Computed values

rhombohedral Sr3Cr2O8 (R-3m) by HSEsol → atomic volume 13.4 Å3/atom [experiment: volume 13.89 Å³/atom (diffraction)]
orthorhombic iridium(III) sulfide (Pbcn) by LAK → atomic volume 16.4 Å3/atom